First-principles data

1. SiC (space group I-43d, No. 220): r2SCAN, without spin-orbit coupling, over all directions electron effective mass 0.40 electron masses; vs measured: SiC (phase not stated): electron mass 0.6 m_e (mean value)
2. Li2SrS2 (space group P-3m1): HSE06 hybrid DFT theoretical least direct gap 4.87 eV
3. calcium tin antimonide (CaSn2Sb2) (space group R-3m, No. 166): r2SCAN+rVV10 magnetic moment 0.00 μB per atom
4. IrGa5Si3O15 (space group P21/m, No. 11): HSE06 hybrid DFT magnetic moment 0.00 μB per atom
5. Bi2Sb3As3O12 (space group P-1, No. 2): r2SCAN meta-GGA formation energy -1.33 eV per atom
6. PtTi16V7O40 (space group P-1): r2SCAN+U (remark: the magnetic order is undecided) largest atomic moment 2.03 μB, magnetisation 0.05 T, lead of parallel spins over the best other order -3 meV per magnetic atom
7. CrB-type AlHf (space group Cmcm, No. 63), (061) slab: r2SCAN meta-GGA work function 4.42 eV
8. BaCu2GeS4 (space group P3121): HSE06 hybrid DFT theoretical band gap 2.37 eV; vs measured: band gap 2.47 eV (powder)